First-principles data

DFT (PBEsol) run on Cd5Mg2S6Se in R3m finished: ΔEf = -0.82 eV per atom
DFT (PBEsol) run on MnCoGe in P6_3/mmc, -1.5% uniaxial strain parallel to [11-20] finished: N(E) within ~0.2 eV of EF = 0.802 states/eV per atom, spin polarization near the Fermi level = -12.29 %, maximum local spin moment = 2.464 μB, strain energy Es = 2.122 meV atom⁻¹, applied uniaxial stress (σ > 0 for tension) = -3.829 GPa [measured: MnCoGe (hexagonal Ni2In-type, P63/mmc): ordered moment = 2.4 μB (for Mn, NMR)]
DFT (PBEsol) run on La3Pd4Cd4 in Immm (remark: without LO-TO splitting) finished: maximum zone-center phonon frequency (no LO-TO splitting) = 174 cm⁻¹
AM05 run on Rh2Ni7 in Fmmm finished: N(E) within ~0.2 eV of EF = 1.490 states/eV per atom, spin polarization near the Fermi level = -54.14 %, maximum local spin moment = 0.720 μB
DFT (PBEsol) run on CsMg3CdBi3 in Pmm2 finished: ΔEf = -0.32 eV per atom
PBEsol+DMFT run on Cr2Co3Ir3 in Fmmm, +1.5% uniaxial strain parallel to [100] finished: computed energy band gap = 0.00 eV
rVV10 run on MgCo4Zn3 in P4/mmm finished: atomic volume = 12.8 A^3/atom
HSE06 hybrid DFT run on Sn3GeTe4 in Pmmm finished: computed energy band gap = 0.00 eV
HSE12s run on Cd8SeS3Te4 in Pm, at p = 1 GPa finished: computed energy band gap = 0.93 eV
r2SCAN meta-GGA run on NiPtCo6 in P4/nmm finished: atomic volume = 11.5 A^3/atom
HSE06 hybrid DFT run on LaYNi4Ga2 in P-6m2, (0001) plane strained biaxially by +3.6% finished: N(E) within ~0.2 eV of EF = 0.473 states/eV per atom, strain energy Es = 28.08 meV atom⁻¹, avg. in-plane stress (+ = tension) = 6.876 GPa
MACE-MPA-0 (machine-learned potential) run on Co2Ni in P-3m1 finished: ΔEf = 0.01 eV per atom